| Compound | Symmetry | Case | Functional | Remark | Result | experiment |
|---|---|---|---|---|---|---|
| In4SiS4 | Cc | -1% uniaxial deformation along [010] | DFT (PBEsol) | - | calculated direct band gap 0.631 eV | - |
| C5H8BrIN2OTe | P-1 | - | r²SCAN+D3(BJ) | - | bulk modulus K 13 GPa | - |
| Chevrel-phase NpMo6Se8 | R-3 | (0001) in-plane biaxial strain of +1.5% | MACE-MPA-0 (machine-learned potential) | - | strain-induced change in total energy 2.964 meV atom⁻¹; average of the two in-plane principal stresses (tension taken as positive) 1.473 GPa | - |
| C10H6I6N2O2 | P-1 | - | rVV10 | - | transverse sound velocity vt of the polycrystalline aggregate 1.249 km s⁻¹; Debye temperature derived from elastic moduli 158.6 K | - |
| AlO2 | P-1 | - | MVS | - | calculated direct band gap 2.954 eV | - |
| CaAu2Se2 | P-3m1 | - | PET-OMAD-S (machine-learned potential) | - | elastic stiffness constant C44 6.95 GPa; Poisson's ratio νH in the Hill approximation 0.356; vL (polycrystal) 2.918 km s⁻¹; transverse sound velocity vt of the polycrystalline aggregate 1.380 km s⁻¹; Debye temperature derived from elastic moduli 161.1 K | - |
| Zr4Ti2BSb2 | Amm2 | (100) in-plane biaxial strain of +2% | DFT (PBEsol) | - | average DOS within approximately ±0.2 eV of the Fermi level 0.440 states/eV per atom; strain-induced change in total energy 9.899 meV atom⁻¹; average of the two in-plane principal stresses (tension taken as positive) 4.258 GPa | - |
| LaIr2Ga2 | P4/nmm | - | SCAN | - | average DOS within approximately ±0.2 eV of the Fermi level 0.430 states/eV per atom | - |
| Ta3TiC2Ge2 | P3m1 | - | PET-OMat-S (machine-learned potential) | - | bulk modulus K 191 GPa | - |
| ScBiS3 | R3c | (0001) in-plane biaxial strain of +2% | PET-OMAD-S (machine-learned potential) | - | strain-induced change in total energy 5.358 meV atom⁻¹; average of the two in-plane principal stresses (tension taken as positive) 1.825 GPa | - |
| Ti4CuTe8 | F-43m | - | DFT (PBEsol) | - | Poisson's ratio νH in the Hill approximation 0.332; vL (polycrystal) 3.509 km s⁻¹; transverse sound velocity vt of the polycrystalline aggregate 1.760 km s⁻¹; Debye temperature derived from elastic moduli 199.3 K | - |
| TeSeO4 | Ima2 | (100) in-plane biaxial strain of -4.5% | r2SCAN meta-GGA | - | volume 14.3 A^3/atom | unstrained TeSeO4 (P1): volume 15.14 Å³/atom (diffraction) |
| Na2O | Pnma | - | DFT (PBEsol) | - | median photon energy of the optical transitions 6.100 eV | - |
| Cs4Ca2Cl4IBr3 | Amm2 | -0.5% uniaxial deformation along [010] | r2SCAN meta-GGA | - | strain-induced change in total energy 0.130 meV atom⁻¹; uniaxial stress (tension positive) -0.157 GPa | - |
| CrPt6Cu | Fm-3m | - | DFT (PBEsol) | doubtful | average DOS within approximately ±0.2 eV of the Fermi level 1.134 states/eV per atom | - |
| Pb3CdSe2Te2 | R-3m | (11-20) in-plane biaxial strain of -1.5% | GFN1-xTB (tight binding) | - | volume 27.4 A^3/atom | - |